Computed values

According to HSE06, ZnMgLa2N [P4/mmm] (under 1.5 GPa) has an atomic volume of 22.3 Å^3/atom.
At the HISS level, Au3Nb2 [Fmmm] shows an atomic volume of 17.3 Å^3/atom.
According to GFN1-xTB (tight binding), Ga3AlPAs3 [Amm2] has an atomic volume of 23.0 Å^3/atom.
According to MACE-MPA-0 (machine-learned potential), Ba2MgS3 [Immm] has an atomic volume of 28.4 Å^3/atom.
At the SevenNet-0 (machine-learned potential) level, NaHS [I4/m] ((001) biaxial strain, ε = -2.4%) shows an atomic volume of 18.0 Å^3/atom.
According to rVV10, GaAgP2Se5S [P1] has an atomic volume of 24.1 Å^3/atom.
At the optPBE-vdW level, W2VNb [P4/mmm] shows an atomic volume of 15.9 Å^3/atom.
According to optB88-vdW, Sn2Si2Ge [R3m] (-2.4% uniaxial deformation along [0001]) has an atomic volume of 26.9 Å^3/atom.
According to LAK, Cs6OTe2 [Fm-3m] has an atomic volume of 43.9 Å^3/atom.
At the r²SCAN+rVV10 level, Ag2Au3 [C2/m] ((001) biaxial strain, ε = +1.2%) shows an atomic volume of 17.2 Å^3/atom.
According to r²SCAN, SnHgCuAgS4 [I-4] ((100) biaxial strain, ε = +1.5%) has an atomic volume of 23.1 Å^3/atom.
At the LDA level, delafossite CoPtO2 shows an atomic volume of 9.8 Å^3/atom.
At the GFN1-xTB (tight binding) level, B2NAs [P-4m2] (-0.8% uniaxial strain along [001]) shows an atomic volume of 9.5 Å^3/atom.
According to PBEsol, AsNO [I212121] has an atomic volume of 15.1 Å^3/atom.
According to rigid-ion Morse (force field), ZnMg2O3 [P4/nmm] has an atomic volume of 9.4 Å^3/atom.
According to r²SCAN, V2HfSrO8 [C2/m] (+1.5% uniaxial deformation along [001]) has an atomic volume of 15.4 Å^3/atom.
At the LDA level, B1 TiC (-0.75% uniaxial deformation along [001]) shows an atomic volume of 9.6 Å^3/atom. Experiment gives unstrained TiC (Fm-3m) a volume of 10.13 Å³/atom (diffraction).
According to r²SCAN+SOC, CoTaGe [P4/nmm] (+0.75% uniaxial deformation along [001]) has an atomic volume of 14.0 Å^3/atom.
At the PBEsol level, Co10NbTi [C2/m] shows an atomic volume of 11.1 Å^3/atom.
According to r²SCAN, MoV2O8 [Cmm2] (-1% uniaxial deformation along [100]) has an atomic volume of 13.1 Å^3/atom. As measured, unstrained MoV2O8 (Cmm2) has a volume of 13.18 Å³/atom (diffraction).
According to HSE06, AlWNb2 [P4/mmm] has an atomic volume of 16.7 Å^3/atom.
At the HSE06 level, PdCs2Se2 [Immm] shows an atomic volume of 32.8 Å^3/atom.
At the r²SCAN level, AlYF6 [Fm-3m] ((001) biaxial strain, ε = +1.5%) shows an atomic volume of 16.1 Å^3/atom.
According to PBEsol, Sn2PtAuPd [P3m1] has an atomic volume of 19.3 Å^3/atom.